Simulation summary

TiBiO3 in R-3; optB88-vdW (remark: doubtful); directional harmonic mean hole mass ⟨1/mh*⟩⁻¹ 1.735 mₑ
NaMnO2 in P-1, uniaxial strain ε = +0.5% along [001]; HSE03; maximum spin magnetic moment on a single atom 3.299 μB [experiment: unstrained NaMnO2 (P-1): ordered moment 2.92 μB (for Mn, neutron powder diffraction)]
ZnSiN2 in R3m, uniaxial strain ε = -2.25% along [11-20]; PET-OMAD-S (machine-learned potential); min. optical phonon freq. at Γ (imag. as negative) 146.2 1/cm
cubic Cs3AlF6, uniaxial strain ε = -1% along [111]; DFT-PBEsol; calculated Eg^dir 6.493 eV